{"compound": "BiAlSe3", "space_group": "Ama2", "system": "(010) surface", "method": "r2SCAN+rVV10", "ionization potential [eV]": 6.09}
{"compound": "cubic perovskite O3SrTa", "method": "r2SCAN+rVV10", "bulk modulus [GPa]": 205}
{"compound": "OPYZn", "space_group": "R-3m, rhombohedral", "method": "HSE06", "calculated least direct gap [eV]": 2.12, "calculated band gap with spin-orbit coupling [eV]": 2.04}
{"compound": "bct Pa", "method": "r2SCAN", "bulk modulus [GPa]": 100, "experiment": "bulk modulus 118 GPa (Pa-I, body-centered tetragonal, 298 K, isothermal, Birch-Murnaghan fit, high-pressure X-ray diffraction)"}
{"compound": "CaPd5Ge2", "space_group": "I4/mmm", "method": "r2SCAN", "density [g/cm³]": 9.18, "energy above competing phases [meV/atom]": 176, "cohesive energy [eV/atom]": 4.27, "states at Fermi level [per eV per atom]": 0.36}
{"compound": "CrLi3O6V2", "space_group": "C2/m, monoclinic", "method": "r2SCAN+U", "shear modulus [GPa]": 83, "Young's modulus [GPa]": 206}
{"compound": "spinel Cr2HgSe4", "method": "r2SCAN", "bulk modulus [GPa]": 72, "experiment": "bulk modulus 77.7 GPa (powder, high-pressure equation of state)"}
{"compound": "Sb2OSe2", "space_group": "C2/m", "method": "r2SCAN+D4", "exfoliation energy [meV/Å²]": 22.2, "exfoliation energy without the dispersion term [meV/Å²]": 9.76}
{"compound": "calcite-type BGaO3", "space_group": "R-3c, rhombohedral", "method": "HSE06", "calculated least direct gap [eV]": 6.24, "density [g/cm³]": 4.98, "energy above competing phases [meV/atom]": -8}
{"compound": "CeNbO4", "space_group": "I4_1/a, tetragonal", "method": "r2SCAN", "formation energy [eV per atom]": -3.38}
{"compound": "AgO3Se", "space_group": "C2/m, monoclinic", "method": "r2SCAN+rVV10", "density [g/cm³]": 5.02, "energy above competing phases [meV/atom]": 56, "cohesive energy [eV/atom]": 3.45}
{"compound": "F4Si", "space_group": "I-43m, cubic", "method": "CCSD(T) on pairs of molecules (with Hartree-Fock, MP2 and D4 for the rest)", "lattice energy by CCSD(T) [kJ/mol]": 28.3}
{"compound": "Cr3NNb3", "space_group": "Fd-3m, cubic", "system": "(110) face, spin-unpolarized", "method": "PBEsol", "surface energy [J/m²]": 3.05}
{"compound": "Ca3Ga3N5", "space_group": "P-1", "method": "HSE06", "calculated band gap [eV]": 2.91}
{"compound": "alpha-CuInSe2", "method": "HSEsol", "net magnetic moment [μB per atom]": 0.00}
{"compound": "x-Ca2O4Si", "method": "HSE06", "calculated band gap [eV]": 6.13}
{"compound": "NiZn4Zr", "space_group": "R3m, rhombohedral", "method": "r2SCAN", "formation energy [eV per atom]": -0.18}
{"compound": "C5Ta2Ti4", "space_group": "C2/m, monoclinic", "method": "r2SCAN, Reuss's bound at 300 K", "Reuss bulk modulus at 300 K by r2SCAN [GPa]": 221.9}
{"compound": "Hf3ZrN3", "space_group": "I-43m", "method": "r2SCAN", "density [g/cm³]": 11.86, "energy above competing phases [meV/atom]": 68, "cohesive energy [eV/atom]": 7.24, "states at Fermi level [per eV per atom]": 0.45}
{"compound": "orthorhombic O3SrZr", "space_group": "Pnma, orthorhombic", "system": "(101) face, slab: large", "method": "the study of adsorption in HSE06 (starting from r2SCAN's structures)", "remark": "at this coverage", "adsorption energy of H by HSE06 [eV]": 0.39}
{"compound": "ScMoB4", "space_group": "Immm", "method": "r2SCAN", "shear modulus [GPa]": 227, "Young's modulus [GPa]": 526}
{"compound": "Al2Co4CrFe", "space_group": "R-3m, rhombohedral", "system": "(01-18) face", "method": "BEEF-vdW, on RPBE's structures", "adsorption energy of H by BEEF-vdW [eV]": -0.67}
{"compound": "FeCo5Ga4", "space_group": "P4/mmm", "system": "(001) surface", "method": "r2SCAN", "surface energy [J/m²]": 2.28}
{"compound": "CuGa5S8", "space_group": "F-43m, cubic", "method": "r2SCAN", "density [g/cm³]": 4.32, "energy above competing phases [meV/atom]": 100, "cohesive energy [eV/atom]": 3.67}